DFT-LDA gives a neutral vacancy on the K sublattice in potassium antimonide (KSb2) (space group Fd-3m) (periodic cell with 24 atoms) (remark: doubtful: the k-mesh, or the interpolation on it, may be too coarse) an electronic DOS in a window of about ±0.4 eV centered on the Fermi energy of 0.277 states/eV per atom.
DFT (r2SCAN) gives an O substitutional on N in Ti2CN (space group P4/mmm) (O doping level: 25%) an electronic DOS in a window of about ±0.4 eV centered on the Fermi energy of 0.318 states/eV per atom.
DFT (PBEsol) gives the (11-20) surface of Cd5S4Te (space group R3m) (6.3 Å film) an electron affinity χ of 4.06 eV.
LAK predicts that a neutral Sn antisite on the Hf site in hafnium tin oxide (HfSnO4) (space group Cmmm) (24-atom cell, μ_i = μ_i(pure element)) (remark: doubtful: it includes the strain energy of another functional's geometry) has an E_form of 5.96 eV.
DFT (r2SCAN) predicts that the (100) surface of tungsten titanium oxide (WTiO4) (space group I-4m2) (film 7.7 angstroms in thickness) (remark: doubtful: it includes the strain energy of another functional's geometry) has a surface formation energy of 1.00 J/m2.
PBE+D3 predicts that an ultrathin sheet of copper selenide (CuSe) (space group P4/nmm) (1L) has an electronic DOS in a window of about ±0.2 eV centered on the Fermi energy of 0.589 states/eV per atom.
Experimentally, PbSe0.5Te0.5 (alloy, Fm-3m) has a band gap of 0.3 eV (300 K, optical gap). HSEsol predicts that Pb2SeTe (space group R-3m) has a calculated E_g^dir of 1.000 eV.
DFT (r2SCAN) predicts that a neutral native O interstitial in barium iridium oxide (Ba2IrO4) (space group I4/mmm) (periodic cell with 35 atoms) has a maximum atomic displacement in the host lattice of 0.304 angstrom.
WC gives the (010) surface of AgAu2 intermetallic (space group Immm) (film 6.1 angstroms in thickness) (remark: doubtful: it includes the strain energy of another functional's geometry) a surface formation energy of 1.36 J/m2.
HSE06@PBE gives the (010) surface of GeSiO4 (space group Cmmm) (film 9.2 angstroms in thickness) an electron affinity χ of 4.98 eV.
DFT (PBEsol) gives a Pb substitutional on In (next to 4 Sb) in GaIn2AsSb2 (space group P3m1) (Pb doping level: 8.33%) a unit cell dimension a of 4.439 angstrom, a lattice constant c of 21.67 angstrom, a ⟨d_NN⟩ (dopant site, 4-fold coordination) of 2.892 angstrom and a relative change in mean atomic volume of 1.100 %.
TPSS predicts that Mn substituting for Zn (site 3 of 3) in MgZn3O4 (space group P3m1) (1 in 12) has a net μ_spin per cell of 1.062 Bohr magnetons and a largest on-site spin moment of 1.029 Bohr magnetons.